DFT results

Q: What does GGA-PBEsol give for Ag2CuAsSe4 [C2]?
A: The cell parameter a is 8.306 angstrom, the b-axis length is 10.98 angstrom, the c is 5.873 angstrom, the density is 5.871 g cm⁻³ and the average nearest-neighbor distance ⟨d_NN⟩ is 2.428 angstrom.

Q: What does r²SCAN give for Zn8Se3Te5 [P3m1]?
A: The cell parameter a is 4.200 angstrom, the c is 27.61 angstrom, the density is 5.503 g cm⁻³ and the average nearest-neighbor distance ⟨d_NN⟩ is 2.538 angstrom.

Task: estimate the GGA-PBEsol result for Co2Pt2Ni7 [C2/m].
Answer: cell parameter a 7.916 angstrom, b-axis length 3.572 angstrom, c 9.145 angstrom, density 12.24 g cm⁻³, average nearest-neighbor distance ⟨d_NN⟩ 2.435 angstrom and β (conventional cell) 105.4 degrees

Experimentally, C10H6O6 (C2/c) has a = 13.226, b = 6.747, c = 10.358 Å (296 K, X-ray diffraction, on the paper's own axes).
Task: estimate the HSE06+D3 result for monoclinic C₁₀H₆O₆ [C2/c].
Answer: cell parameter a 13.10 angstrom, b-axis length 6.612 angstrom, c 10.33 angstrom, density 1.655 g cm⁻³, average nearest-neighbor distance ⟨d_NN⟩ 1.170 angstrom and β (conventional cell) 94.72 degrees

Q: What does HSE give for monoclinic BaSrGa₂F₁₀ [C2]?
A: The cell parameter a is 9.439 angstrom, the b-axis length is 6.832 angstrom, the c is 7.957 angstrom, the density is 3.948 g cm⁻³, the average nearest-neighbor distance ⟨d_NN⟩ is 1.972 angstrom and the β (conventional cell) is 114.6 degrees.

Q: What does r²SCAN give for Zn5SeTe4 [Cm]?
A: The cell parameter a is 14.12 angstrom, the b-axis length is 4.267 angstrom, the c is 10.43 angstrom, the density is 5.571 g cm⁻³, the average nearest-neighbor distance ⟨d_NN⟩ is 2.573 angstrom and the β (conventional cell) is 119.6 degrees.

Task: estimate the r²SCAN result for a sheet of Hg₆TeS₃Se₂.
Answer: cell parameter a 4.242 angstrom, b-axis length 16.71 angstrom, average nearest-neighbor distance ⟨d_NN⟩ 2.550 angstrom, thickness t measured between outermost atomic centres 7.250 angstrom, shortest Te nearest-neighbour distance 2.734 angstrom and distance from tellurium to the furthest atom in its first coordination sphere 2.771 angstrom

When TiO2 (Pbca) is measured, a = 5.145, b = 9.184, c = 5.447 Å (diffraction, on the paper's own axes) and the density is 4.1 g/cm³ (brookite, mineral specific gravity).
Task: estimate the r²SCAN result for brookite titanium(IV) oxide [Pbca].
Answer: cell parameter a 5.150 angstrom, b-axis length 9.195 angstrom, c 5.459 angstrom, density 4.104 g cm⁻³, average nearest-neighbor distance ⟨d_NN⟩ 1.889 angstrom and shortest Ti nearest-neighbour distance 1.871 angstrom

Task: estimate the r²SCAN result for tetragonal HfCo₄Ge₆ [I-42m].
Answer: cell parameter a 6.138 angstrom, c 8.524 angstrom, density 8.791 g cm⁻³ and average nearest-neighbor distance ⟨d_NN⟩ 2.339 angstrom

Q: What does r²SCAN give for orthorhombic SbAl₄PAs₄ [Imm2] (at 2 GPa)?
A: The cell parameter a is 3.980 angstrom, the b-axis length is 3.986 angstrom, the c is 29.76 angstrom, the density is 3.941 g cm⁻³, the average nearest-neighbor distance ⟨d_NN⟩ is 2.450 angstrom and the shortest Sb nearest-neighbour distance is 2.768 angstrom.

Q: What does r²SCAN give for trigonal Ta₂VWN₄ [P3m1]?
A: The cell parameter a is 2.862 angstrom, the c is 11.39 angstrom, the density is 13.42 g cm⁻³, the average nearest-neighbor distance ⟨d_NN⟩ is 2.160 angstrom, the shortest N nearest-neighbour distance is 2.093 angstrom and the distance from nitrogen to the furthest atom in its first coordination sphere is 2.244 angstrom.

Experimentally, Cs3TlF6 (I4/mmm) has a = 6.79, c = 9.64 Å (diffraction).
Q: What does r²SCAN give for tetragonal Cs₃TlF₆ [I4/mmm]?
A: The cell parameter a is 6.867 angstrom, the c is 10.34 angstrom, the density is 4.887 g cm⁻³ and the average nearest-neighbor distance ⟨d_NN⟩ is 2.390 angstrom.

Task: estimate the HSE result for tetragonal Ba₂AsH [P4/nmm].
Answer: cell parameter a 4.977 angstrom, c 9.250 angstrom, density 5.081 g cm⁻³ and average nearest-neighbor distance ⟨d_NN⟩ 2.764 angstrom

Q: What does r²SCAN give for trigonal Ba₆NiCu [P-31c]?
A: The cell parameter a is 7.848 angstrom, the c is 15.08 angstrom, the density is 3.908 g cm⁻³ and the average nearest-neighbor distance ⟨d_NN⟩ is 3.132 angstrom.

Task: estimate the r²SCAN result for MgPd4Zn2Ga [Cmmm] (at 8 GPa).
Answer: cell parameter a 5.709 angstrom, b-axis length 17.19 angstrom, c 6.734 angstrom, density 9.807 g cm⁻³, average nearest-neighbor distance ⟨d_NN⟩ 2.610 angstrom and shortest Zn nearest-neighbour distance 2.615 angstrom

In experiments on unstrained BiNbO4 (phase not stated), the density is 7.297 g/cm³ (from XRD lattice parameters).
Q: What does r²SCAN give for orthorhombic bismuth orthoniobate [Cmc2₁] (-1% uniaxial strain along [010])?
A: The cell parameter a is 3.922 angstrom, the b-axis length is 14.94 angstrom, the c is 5.638 angstrom, the density is 7.356 g cm⁻³, the average nearest-neighbor distance ⟨d_NN⟩ is 2.011 angstrom and the shortest Nb nearest-neighbour distance is 1.852 angstrom.

Q: What does r²SCAN give for Hf3CN2 [C2/m] (C2/m order with 50% unlike pairs)?
A: The cell parameter a is 16.72 angstrom, the b-axis length is 3.221 angstrom, the c is 5.579 angstrom, the density is 13.49 g cm⁻³, the average nearest-neighbor distance ⟨d_NN⟩ is 2.259 angstrom and the β (conventional cell) is 109.5 degrees.

Q: What does r2SCAN+D3(BJ) give for monoclinic Hf₃Se₄Te₂ [C2/m]?
A: The cell parameter a is 14.70 angstrom, the b-axis length is 3.823 angstrom, the c is 9.141 angstrom, the density is 7.479 g cm⁻³, the average nearest-neighbor distance ⟨d_NN⟩ is 2.708 angstrom and the β (conventional cell) is 106.9 degrees.

In the lab, AgC2N3 (Pnma) shows a = 16.133, b = 3.612, c = 5.983 Å (diffraction, on the paper's own axes).
Q: What does r²SCAN give for orthorhombic silver(I) dicyanamide [Pnma]?
A: The cell parameter a is 16.09 angstrom, the b-axis length is 3.502 angstrom, the c is 6.200 angstrom, the density is 3.307 g cm⁻³, the average nearest-neighbor distance ⟨d_NN⟩ is 1.339 angstrom and the shortest Ag nearest-neighbour distance is 2.068 angstrom.

Q: What does r²SCAN give for rhombohedral Cd₃MnTe₄ [R3m] (no spin)?
A: The cell parameter a is 4.467 angstrom, the c is 44.59 angstrom, the density is 5.836 g cm⁻³ and the average nearest-neighbor distance ⟨d_NN⟩ is 2.710 angstrom.

Q: What does r²SCAN give for trigonal PbSi₅C₃Ge₃ [P3m1]?
A: The cell parameter a is 3.276 angstrom, the c is 20.70 angstrom, the density is 5.192 g cm⁻³ and the average nearest-neighbor distance ⟨d_NN⟩ is 2.113 angstrom.

As measured, FeZn13 (C2/m) has a = 13.424, b = 7.608, c = 5.061 Å (on the paper's own axes) and a density of 7.18 g/cm³ (monoclinic).
Task: estimate the r²SCAN result for monoclinic FeZn₁₃ [C2/m].
Answer: cell parameter a 10.61 angstrom, b-axis length 7.484 angstrom, c 4.999 angstrom, density 7.720 g cm⁻³, average nearest-neighbor distance ⟨d_NN⟩ 2.531 angstrom and β (conventional cell) 100.9 degrees

Task: estimate the r²SCAN result for monoclinic SnWO₅ [C2].
Answer: cell parameter a 12.73 angstrom, b-axis length 4.845 angstrom, c 5.563 angstrom, density 7.607 g cm⁻³, average nearest-neighbor distance ⟨d_NN⟩ 1.902 angstrom and β (conventional cell) 103.2 degrees

Task: estimate the r²SCAN result for orthorhombic CrIr₃Ru₂ [Amm2] (-1.5% uniaxial strain along [010]).
Answer: cell parameter a 4.292 angstrom, b-axis length 2.664 angstrom, c 14.11 angstrom, density 17.11 g cm⁻³, average nearest-neighbor distance ⟨d_NN⟩ 2.633 angstrom and shortest Ru nearest-neighbour distance 2.616 angstrom

Q: What does r²SCAN give for tetragonal PtNi₃ [I4/mmm] (spins ferromagnetic)?
A: The cell parameter a is 3.629 angstrom, the c is 7.216 angstrom, the density is 12.97 g cm⁻³ and the average nearest-neighbor distance ⟨d_NN⟩ is 2.559 angstrom.

Q: What does r²SCAN give for tetragonal LuPt₂Al₂ [P4/nmm] (-2% uniaxial strain along [110])?
A: The cell parameter a is 4.046 angstrom, the c is 10.77 angstrom, the density is 11.67 g cm⁻³, the average nearest-neighbor distance ⟨d_NN⟩ is 2.585 angstrom, the shortest Al nearest-neighbour distance is 2.434 angstrom and the distance from aluminum to the furthest atom in its first coordination sphere is 2.529 angstrom.

Task: estimate the r²SCAN result for monoclinic RbAuH₂S₂ [Pm].
Answer: cell parameter a 4.685 angstrom, b-axis length 4.494 angstrom, c 6.423 angstrom, density 4.392 g cm⁻³, average nearest-neighbor distance ⟨d_NN⟩ 1.805 angstrom and β (conventional cell) 102.9 degrees

Task: estimate the GGA-PBEsol result for trigonal Cd₃Zn₃SSe₅ [P3m1].
Answer: cell parameter a 4.092 angstrom, c 20.42 angstrom, density 5.386 g cm⁻³ and average nearest-neighbor distance ⟨d_NN⟩ 2.489 angstrom

Q: What does r²SCAN give for tetragonal Au₅Ag₄ [I4/mmm]?
A: The cell parameter a is 8.753 angstrom, the c is 4.092 angstrom, the density is 15.00 g cm⁻³ and the average nearest-neighbor distance ⟨d_NN⟩ is 2.897 angstrom.

Task: estimate the r²SCAN result for W5MoN6 [P3m1] (+1% biaxial strain in the (0001) plane).
Answer: cell parameter a 2.935 angstrom, c 19.04 angstrom, density 12.85 g cm⁻³, average nearest-neighbor distance ⟨d_NN⟩ 1.983 angstrom, shortest N nearest-neighbour distance 1.967 angstrom and distance from nitrogen to the furthest atom in its first coordination sphere 2.078 angstrom

Task: estimate the r²SCAN result for rhombohedral Ca₂HfBiO₆ [R3] (+1% uniaxial strain along [1-100]).
Answer: cell parameter a 5.782 angstrom, c 14.64 angstrom, density 6.670 g cm⁻³, average nearest-neighbor distance ⟨d_NN⟩ 2.143 angstrom, shortest Ca nearest-neighbour distance 2.320 angstrom and distance from calcium to the furthest atom in its first coordination sphere 2.481 angstrom

Task: estimate the r2SCAN+rVV10 result for W2Mo2Se3Te5 [Cm] (at 2 GPa).
Answer: cell parameter a 27.54 angstrom, b-axis length 3.429 angstrom, c 5.936 angstrom, density 8.701 g cm⁻³, average nearest-neighbor distance ⟨d_NN⟩ 2.606 angstrom and shortest Mo nearest-neighbour distance 2.542 angstrom